## Sc2Si (space group P4/nmm)
DFT-LDA results
DOS near EF (about ±0.2 eV): 0.890 states/eV per atom

## HgGeF6 (space group R-3)
PET-MAD-S 1.6 (machine-learned potential) results
ΔHf: -2.3 eV atom⁻¹

## LuSc3O6 (space group R3)
r²SCAN results
mean atomic volume: 12 A^3/atom

## CaLa2YRu (space group P4/mmm)
r²SCAN results
ρ × λ parallel to the c axis: 19.20 10⁻¹⁶ Ω m²

## SrPt3Al2 (space group P6/mmm)
GGA-PBEsol results
remark: without LO-TO splitting
ω_max(Γ): 376 cm^-1

## Ca4As2BrI (space group R-3m), shear strain of +1.5% between the [11-20] and [1-100] directions
r²SCAN results
lowest zone-center optical phonon frequency (negative if imaginary): 41.95 cm^-1
average high-frequency dielectric constant: 5.453
n∞ (orientational average): 2.335

## Ta3Mn3Ir3AlTl2 (space group Imm2)
SevenNet-0 (machine-learned potential) results
Voigt–Reuss–Hill shear modulus: 28.41 GPa
Hill-averaged Young's modulus: 80.36 GPa
frequency of the highest optical mode at Γ in the computed cell: 368.9 cm^-1
mixing energy relative to TaMnIrAl and TaMnIrTl in the F-43m structure: -14.94 meV per atom
Poisson's ratio (Hill): 0.414
longitudinal sound velocity vl (polycrystalline): 3.613 km/s

## Mn3Co4Ge (space group I4/mmm), +1.6% equibiaxial strain in (100)
r²SCAN results
lattice parameter c: 11.58 Å
theoretical density: 8.367 g/cm3
average nearest-neighbor distance ⟨dNN⟩: 2.456 Å
d_min(Co–first shell): 2.451 Å
maximum distance from Co to its first-shell neighbors: 2.507 Å
strain along the (100) plane normal: -1.013 %

## MgNiO2 (space group Pmmm), under uniaxial strain of -4.5% in the [001] direction, other dimensions fixed
TASK results
magnetic moment per atom: 0.0 μB per atom

## NbZn2 (space group P6/mmm)
HSE results
mean atomic volume: 15 A^3/atom
lab value: NbZn2 (P63/mmc): volume 15.02 Å³/atom (diffraction)

## MgCdS2 (space group R3m), +0.75% equibiaxial strain in (0001)
GGA-PBEsol results
computed minimum direct band gap: 1.797 eV

## AlB2N3 (space group P3m1), +1% equibiaxial strain in (11-20)
HSE results
computed energy band gap: 4.4 eV

## Sc2C (space group P-3m1), -0.5% equibiaxial strain in (0001)
HSE results
DOS near EF (about ±0.2 eV): 0.522 states/eV per atom
mean Fermi velocity ⟨vF⟩: 2.732 10⁵ m/s
energy relative to the unstrained structure: 0.740 meV per atom
average in-plane normal stress (+ tensile, − compressive): -1.349 GPa

## LaAu2Ge2 (space group I4/mmm)
r²SCAN results
remark: without LO-TO splitting
ω_max(Γ): 243 cm^-1

## NaMgSb (space group F-43m)
GGA-PBEsol results
remark: doubtful
average high-frequency dielectric constant: 9.619
n∞ (orientational average): 3.102

## Zr4CdGa (space group I422)
r2SCAN+SOC results
DOS near EF (about ±0.4 eV): 1.055 states/eV per atom

## RuIr2 (space group P-3m1)
r²SCAN results
electron-phonon resistivity at 300 K: 7 micro-ohm cm

## PtGe2 (space group Fm-3m), cell parameters taken from PtSn2
WC results
computed energy band gap: 0.0 eV
lab value: unstrained PtGe2 (Pnnm): band gap 0 eV (metallic, no gap)

## AgCuGa4 (space group P4/mmm)
HSE12s results
DOS near EF (about ±0.4 eV): 0.259 states/eV per atom

## CsRbAg2S2 (space group P4mm)
PBEsol+D4 results
elastic constant C13: 22.00 GPa
elastic constant C33: 39.45 GPa
elastic constant C44: 12.01 GPa
Poisson's ratio (Hill): 0.290
longitudinal sound velocity vl (polycrystalline): 3.004 km/s
transverse sound velocity vt of the polycrystalline aggregate: 1.634 km/s

## LaIrSiO (space group P4/nmm)
MACE-MPA-0 (machine-learned potential) results
Voigt–Reuss–Hill shear modulus: 44.97 GPa
Hill-averaged Young's modulus: 122.6 GPa
elastic constant C11: 192.2 GPa
elastic constant C12: 102.4 GPa
elastic constant C13: 128.7 GPa
elastic constant C33: 279.6 GPa

## Al3P2As (space group Pmm2)
GGA-PBEsol results
me*: 0.30 mₑ

## Ba2Au2Sn (space group Immm), -1.5% equibiaxial strain in (100)
MACE-MPA-0 (machine-learned potential) results
lowest zone-center optical phonon frequency (negative if imaginary): 46.95 cm^-1

## CaGa2O4 (space group Fd-3m)
r²SCAN results
average κL at 300 K: 7.004 W/(m K)
average lattice thermal conductivity of the isotopically pure crystal at 300 K: 7.026 W/(m K)